DFT results

[r2SCAN meta-GGA] Nb3SiC (space group Cmcm, #63): formation energy from the elements = -0.7 eV/atom
[a Pourbaix diagram (r2SCAN, with tabulated energies of ions and oxides)] Si5O25As6 (space group R-3, #148), pH: 7: energy above the Pourbaix hull at pH = 7 and E = 1.23 V = 0.19 eV/atom, atomic fraction lost to dissolution or gas evolution at pH 7 and 1.23 V (excluding O and H) = 100 %, volume of O-bearing solid corrosion products normalized to the volume of material consumed (pH 7, 1.23 V) = 0.0
[r2SCAN meta-GGA] Zn2(NH2)F3 (space group Cmcm): average volume per atom = 13 Å³/atom
[r2SCAN meta-GGA] Cu2Ni9V3 (space group Cmmm, #65): average volume per atom = 11 Å³/atom
[r2SCAN meta-GGA] Ni20Mo3B6(201) surface (space group C2/m, #12), no spin: surface energy per unit area = 2.5 J/m2
[r2SCAN meta-GGA] NbUB2 (space group Cmcm, #63): mass density = 10.46 g/cm³, formation energy ΔEcp relative to the most competing phases = 297 meV per atom, cohesive energy = 6.45 eV/atom, density of states at the Fermi energy = 0.64 per eV per atom
[r2SCAN meta-GGA] inverse spinel Ga2NiO4 (space group P4122, #91): formation energy from the elements = -1.9 eV/atom
[r2SCAN meta-GGA] Ba8Bi2O11 (space group P-1): average volume per atom = 22 Å³/atom
[r2SCAN meta-GGA] Al8Ir2Ni7Si2 (space group R-3m, #166): average volume per atom = 12 Å³/atom
[r2SCAN meta-GGA] SiO2 (space group C2/m): average volume per atom = 14 Å³/atom; vs experiment: SiO2 (P3221): volume 12.56 Å³/atom (298 K, diffraction)
[an independent-particle absorption spectrum (r2SCAN+rVV10, shifted to HSE06's gap)] MgLi6Te4 (space group Cmcm, #63), gap: HSE06, wavelength: 589, thickness: 500: calculated absorption onset relative to the band gap = 0.51 eV, real refractive index (589 nm) = 2.31, Δn at 589 nm = 0.030
[r2SCAN+rVV10] MgCdTe2 (space group P-4m2), (001) surface: VBM depth below vacuum (semi-local functional) = 5.75 eV, depth of the conduction band minimum below the vacuum level in semilocal DFT = 4.15 eV
[r2SCAN meta-GGA] WKO3F (space group P321, #150): formation energy from the elements = -2.6 eV/atom
[HSE06 hybrid DFT] Ba4As2Te (space group I-42d, #122): calculated minimum direct energy gap = 1.76 eV, calculated fundamental gap including spin–orbit effects = 1.64 eV
[HSE06 hybrid DFT] ThBi2O4Te (space group P4/mmm, #123), elements: metals: ΔE for the lowest-energy site swap of two unlike atoms = 1.59 eV
[r2SCAN+U] V3O4 (space group I41md): formation energy from the elements = -2.4 eV/atom